Computed values

Cu2InGaTe4 (I-4); GGA-PBE; volume 30 Å³ per atom
W2MoO9 (#65), -0.8% axial strain in the [001] direction; PET-MAD-S 1.6 (machine-learned potential); volume 15 Å³ per atom
GaAl2As3 (#156), (0001)-plane biaxial strain: -1.2%; GGA-PBE; volume 23 Å³ per atom
Ge11Si (#8), (010)-plane biaxial strain: +1%; PET-OMAD-S (machine-learned potential); volume 23 Å³ per atom
KLaRuO4 (#107), (001)-plane biaxial strain: +1.5%; SevenNet-0 (machine-learned potential); volume 14 Å³ per atom
Ge6STe5 (#1), (001)-plane biaxial strain: +1%; GGA-PBEsol; volume 25 Å³ per atom
ScCl3 (R-3); r2SCAN+rVV10; volume 26 Å³ per atom [experiment: volume 26.11 Å³/atom (293 K, diffraction)]
CuZn4O5 (#119); GGA-PBEsol; volume 12 Å³ per atom
MgGeO2 (P4mm), at 1.5 GPa; rev-vdW-DF2; volume 14 Å³ per atom
HfNb2N3 (#123); PET-OMat-S (machine-learned potential); volume 11 Å³ per atom
NbW2Mo3 (#12), (001)-plane biaxial strain: +1.6%; LDA; volume 16 Å³ per atom
InGaS2 (P63mc); RPBE+D3; volume 25 Å³ per atom